DFT results

hexagonal CuTi6TeSe in #174
functional: SevenNet-l3i5 (machine-learned potential)
atomic volume: 17.0 Å³/atom

tetragonal ZrSiS4 in #141, under 1 GPa pressure
functional: evGW0@r²SCAN
theoretical bandgap energy: 2.78 eV

monoclinic C8H8BrNO2 in #4
functional: rVV10
theoretical bandgap energy: 2.29 eV

rock salt UAs
functional: PBEsol
electronic density of states near the Fermi level (within about 0.2 eV): 2.972 states/eV per atom
average Fermi velocity: 1.223 10⁵ m/s
spin polarization ratio near the Fermi energy: 71.11 %
polycrystalline shear modulus in the Voigt-Reuss-Hill approximation: 36.74 GPa
E_VRH: 98.04 GPa
elastic stiffness coefficient c11: 281.0 GPa

MgTaAu6 in P4/mmm
functional: PET-MAD-S 1.6 (machine-learned potential)
atomic volume: 17.7 Å³/atom

cubic TaK2Cl6 in #225
functional: SCAN
remark: doubtful: it includes the strain energy of another functional's geometry
E_form: -1.83 eV atom⁻¹
observed: formation enthalpy -1684 kJ/mol (powder, 298.15 K, National Bureau of Standards evaluation of thermochemical measurements)

orthorhombic Ag2SiS3 in #36
functional: r²SCAN
electron effective mass: 0.24 mₑ

WC-type MoP, biaxially strained by +2% in the (11-20) plane
functional: MS1
electronic density of states near the Fermi level (within about 0.2 eV): 0.378 states/eV per atom
average Fermi velocity: 6.340 10⁵ m/s
E(ε) − E(0): 16.51 meV per atom
mean in-plane normal stress in the tension-positive convention: 9.225 GPa

hexagonal ZnTe in #181, under 6 GPa pressure
functional: TPSSh
theoretical bandgap energy: 1.39 eV
observed: ZnTe (F-43m) at ambient pressure: band gap 2.26 eV

monoclinic KCN5O2 in #9, (001) biaxial strain, ε∥ = -1.5%, ε⊥ = 0
functional: PBEsol
theoretical Eg^dir: 2.734 eV

trigonal ordered AgIn0.5Ga0.5O2 in #149
functional: M06-HF
theoretical bandgap energy: 9.53 eV

tetragonal SnNi3Y2Ge4 in #115, in the unit cell of Y2Ni3AlGe4
functional: AM05
electronic density of states near the Fermi level (within about 0.2 eV): 0.316 states/eV per atom